r²SCAN+rVV10 run on Bi1 Cl6 Co1 Tl1 in P312, trigonal, (11-20) face, 13.4 Å thick film finished: maximum spin magnetic moment on a single atom = 2.646 μB
mBEEF run on gadolinium orthovanadate (GdVO4) in I41/amd, tetragonal finished: maximum spin magnetic moment on a single atom = 6.822 μB
r2SCAN run on Co1 Ga5 Rh4 in P4/mmm, tetragonal, (110) face, 6.3 Å thick film (remark: doubtful) finished: maximum spin magnetic moment on a single atom = 1.156 μB
MS0 run on Mg3 Rh1 Sc4 in P4/mmm, tetragonal (remark: doubtful: a missing or small moment may come from starting with too little spin, or none) finished: maximum spin magnetic moment on a single atom = 0.000 μB
r2SCAN run on Ge1 Ir1 Mn1 Ti1 in F-43m, cubic, (110) face, 4.2 Å thick film (remark: doubtful) finished: maximum spin magnetic moment on a single atom = 3.385 μB
PBEsol run on C27 Nb1 Si26 in F-43m, cubic (remark: doubtful) finished: maximum spin magnetic moment on a single atom = 0.015 μB
PBEsol run on yttrium nickelate (YNiO3) in Pnma, orthorhombic, (100) face, 5.5 Å thick film finished: maximum spin magnetic moment on a single atom = 0.646 μB
HSE06 run on O4 V1 Zn2 in C2/m, monoclinic, (100) face, 5.1 Å thick film finished: maximum spin magnetic moment on a single atom = 0.881 μB
r²SCAN+rVV10 run on NaMnCl3 in R-3, (10-11) surface, 5.4 Å film (remark: doubtful: the result may have an error that comes from the set-up or the analysis) finished: maximum spin magnetic moment on a single atom = 4.473 μB
HSEsol run on CaRuO3 in Pnma, (001) surface, 7.9 Å film (remark: doubtful: the result may have an error that comes from the set-up or the analysis) finished: maximum spin magnetic moment on a single atom = 1.234 μB
HSE06 run on iridium(IV) fluoride (IrF4) in Fdd2, orthorhombic, (010) face, 16.7 Å thick film finished: maximum spin magnetic moment on a single atom = 1.549 μB
HSE06 run on Ba2 O9 Sr1 V3 in P-3m1, trigonal (remark: doubtful) finished: maximum spin magnetic moment on a single atom = 1.034 μB
HSE06 run on spinel Mg2VO4 finished: maximum spin magnetic moment on a single atom = 0.958 μB
WC run on Cr1 La1 O8 P2 in P-3, trigonal finished: maximum spin magnetic moment on a single atom = 2.734 μB
LDA+U run on MnZnF4 in P21/c (remark: not the ground state) finished: maximum spin magnetic moment on a single atom = 4.678 μB
LDA run on chromium(III) iodide (CrI3) in P-31m, trigonal finished: maximum spin magnetic moment on a single atom = 2.803 μB; vs measured: CrI3 (R-3): ordered moment = 3 μB (for Cr, 4 K, neutron powder diffraction)